- InScN$_2$ [Pmc2$_1$], neutral point defect V$_{N}$ (site 2 of 2), supercell size: 32 atoms: DFT-HSE06 (remark: doubtful: the run may have ended in a false, metastable or unconverged electronic or spin state) theoretical widest gap near the Fermi level 1.952 eV, theoretical gap between filled and empty levels 0.000 eV, net spin moment of the cell 0.250 μB, largest spin moment on one atom 0.031 μB
- NbLi$_5$O$_5$ [C2/c], neutral point defect V$_{Nb}$, supercell size: 44 atoms: DFT-HSE06 theoretical widest gap near the Fermi level 1.968 eV, theoretical gap between filled and empty levels 1.968 eV, net spin moment of the cell 3 μB, largest spin moment on one atom 0.771 μB
- Hg$_2$Be$_2$STe$_3$ [Pmm2], vanadium replacing Be (next to 4 Te), 1-in-8 replacement: HSE12 theoretical widest gap near the Fermi level 1.221 eV, theoretical gap between filled and empty levels 1.221 eV, net spin moment of the cell 3 μB, largest spin moment on one atom 2.676 μB
- CuNa$_4$KO$_2$Se [P4/mmm]: LDA+U theoretical widest gap near the Fermi level 1.740 eV, theoretical gap between filled and empty levels 1.740 eV
- AlIn$_6$P$_7$ [Cm], neutral point defect V$_{P}$ (site 4 of 4), supercell size: 28 atoms: DFT-HSE06 (remark: doubtful: the moment doesn't fit the electron count, so bands are partly filled on this k-mesh) theoretical widest gap near the Fermi level 0.683 eV, theoretical gap between filled and empty levels 0.000 eV, net spin moment of the cell 0.750 μB, largest spin moment on one atom 0.067 μB
- Ga$_7$P$_6$As [R3]: DD-r²SCANH theoretical widest gap near the Fermi level 2.356 eV, theoretical gap between filled and empty levels 2.356 eV
- FeAcNaH$_6$ [P3m1], neutral point defect H$_{i}$, supercell size: 27 atoms: DFT-HSE06 theoretical widest gap near the Fermi level 2.100 eV, theoretical gap between filled and empty levels 0.000 eV, net spin moment of the cell 1 μB, largest spin moment on one atom 0.427 μB
- AlIn$_4$P$_4$As [Imm2], point defect Ru$_{In}$ (site 3 of 4), 1-in-20 replacement: DD-r²SCANH (remark: doubtful) theoretical widest gap near the Fermi level 0.720 eV
- Ag2ZnSnS4 [I-42m], Se substituting for Ag, 1 in 10: DFT-HSE06 (remark: doubtful: the cell isn't fully relaxed) theoretical widest gap near the Fermi level 0.614 eV, theoretical gap between filled and empty levels 0.440 eV, net spin moment of the cell 1 μB, largest spin moment on one atom 0.182 μB
- stannite-type ZnCu$_2$SiTe$_4$, point defect Co$_{Zn}$, 1-in-4 replacement: TPSSh theoretical widest gap near the Fermi level 0.656 eV, theoretical gap between filled and empty levels 0.656 eV, net spin moment of the cell 3 μB, largest spin moment on one atom 2.305 μB; vs experiment: undoped ZnCu2SiTe4 (stannite, I-42m): band gap 1.47 eV (300 K, direct)
- Ta$_2$BaAs$_2$O$_{11}$ [R-3m], point defect Ge$_{As}$, doped with 25% germanium: DFT-HSE06 theoretical widest gap near the Fermi level 3.668 eV, theoretical gap between filled and empty levels 0.000 eV, net spin moment of the cell 1 μB
- R-phase FeBiO$_3$, vanadium replacing Bi, 1-in-8 replacement: DFT-HSE06 (remark: doubtful) theoretical widest gap near the Fermi level 2.699 eV
- Cu$_2$SiS$_3$ [Cmc2$_1$], point defect Cd$_{Cu}$, 1-in-12 replacement: CAM-B3LYP (remark: doubtful) theoretical widest gap near the Fermi level 3.714 eV; vs experiment: undoped Cu2SiS3 (Cc): band gap 2.56 eV (powder)
- VTiCl$_6$ [C2/m], point defect Zr$_{V}$, 1-in-4 replacement: vdW-DF-cx (remark: doubtful) theoretical widest gap near the Fermi level 0.237 eV
- Ba$_4$N$_2$FBr [R-3m]: evGW0@r²SCAN theoretical widest gap near the Fermi level 1.949 eV, theoretical gap between filled and empty levels 1.949 eV
- Cd5HgSe3Te3 [P3m1], neutral Te vacancy (site 3 of 3), 36-atom cell: HSEsol theoretical widest gap near the Fermi level 0.694 eV, theoretical gap between filled and empty levels 0.694 eV